Calculated properties

| compound | symmetry | system | observed | method | remark | result |
|---|---|---|---|---|---|---|
| KPd4Se2Cl4 | P-42m | (001) surface, slab: large | - | the study of adsorption in BEEF-vdW (on RPBE's structures) | - | Bayesian error estimate σ for the adsorption energy of oxygen (BEEF-vdW) 0.10 eV; BEEF-vdW uncertainty in the adsorption energy of OOH 0.31 eV; BEEF-vdW error estimate for the adsorption energy of O relative to that of OOH 0.22 eV |
| Be<sub>13</sub>C<sub>5</sub>N<sub>2</sub> | Pnma, orthorhombic | - | - | GW (G0W0 from r²SCAN) | - | calculated bandgap energy 2.67 eV |
| Ba8Cu3(HAsO4)(AsO4)6(SO4) | P1 | - | - | r²SCAN+U | - | bulk modulus B<sub>0</sub> 52 GPa |
| CoLaSi | P2<sub>1</sub>3, cubic | (100) surface, no spin | CoLaSi (P4/nmm): work function 2.7 eV | r2SCAN | - | work function Φ 3.23 eV |
| CsC7Te | R-3 | - | - | r²SCAN+rVV10 | - | V/N 19.2 Å³ per atom |
| Al<sub>2</sub>OsFeTa<sub>2</sub> | P2<sub>1</sub>/m, monoclinic | - | - | r2SCAN | - | maximum on-site magnetic moment 2.46 Bohr magnetons; magnetic polarization J 0.32 T; magnitude of the spin polarization at the Fermi level 9 %; E(lowest non-FM order) − E(FM) 37 meV per magnetic atom |
| Ni3Ga3Al | I41/acd | (101) surface | - | r2SCAN | on the Ni3Ga2Al2 side of (101), next to Al and Ni | r2SCAN final-state (FS) energy of H<sub>2</sub> split into neighbouring adsorbates -0.84 eV |
| PdWO4 | C2/c | - | - | r²SCAN+U | - | calculated bandgap energy 2.02 eV |